DFT results

NiSbO$_{2}$ (space group C222$_{1}$, no. 20), +2% uniaxial strain along [100]
functional: r²SCAN
remark: without LO-TO splitting
highest zone-center phonon: 569 cm⁻¹

In$_{8}$SnPb (space group C2/m, no. 12), -1.6% biaxial strain in the (010) plane
functional: r²SCAN
remark: without LO-TO splitting
highest zone-center phonon: 114 cm⁻¹

MgZn$_{5}$Te$_{6}$ (space group Pmm2, no. 25)
functional: PET-OMAD-S+D3(BJ) (machine-learned potential)
remark: without LO-TO splitting
highest zone-center phonon: 285 cm⁻¹

Cs3RbTe2 (space group P-4m2), -1.5% biaxial strain in the (001) plane
functional: PBEsol
remark: without LO-TO splitting
highest zone-center phonon: 82 cm⁻¹

Fe$_{5}$Ga (space group Cmmm, no. 65)
functional: PBEsol
remark: without LO-TO splitting
highest zone-center phonon: 318 cm⁻¹

TiNbSi2As2 (space group P4mm)
functional: r²SCAN
remark: without LO-TO splitting
highest zone-center phonon: 411 cm⁻¹

NaSnH (space group P2$_{1}$/m, no. 11)
functional: PBEsol+SOC
remark: without LO-TO splitting
highest zone-center phonon: 1373 cm⁻¹

AgAlSTe (space group I2$_{1}$2$_{1}$2$_{1}$, no. 24)
functional: PBEsol
remark: without LO-TO splitting
highest zone-center phonon: 404 cm⁻¹

Si$_{2}$CSn (space group Fmm2, no. 42)
functional: PET-OMAD-S (machine-learned potential)
remark: without LO-TO splitting
highest zone-center phonon: 681 cm⁻¹

PtHgS$_{2}$ (space group P3m1, no. 156)
functional: PBEsol
remark: without LO-TO splitting
highest zone-center phonon: 332 cm⁻¹

chalcopyrite silver indium telluride, -0.8% biaxial strain in the (100) plane
functional: PBEsol
remark: without LO-TO splitting
highest zone-center phonon: 166 cm⁻¹
experiment: unstrained AgInTe2 (I-42d): highest zone-centre phonon = 168 cm⁻¹ (far-infrared reflectivity)

Ga$_{2}$Se$_{2}$S (space group Cm, no. 8), -3% biaxial strain in the (100) plane
functional: PET-OMAD-S+D3(BJ) (machine-learned potential)
remark: without LO-TO splitting
highest zone-center phonon: 358 cm⁻¹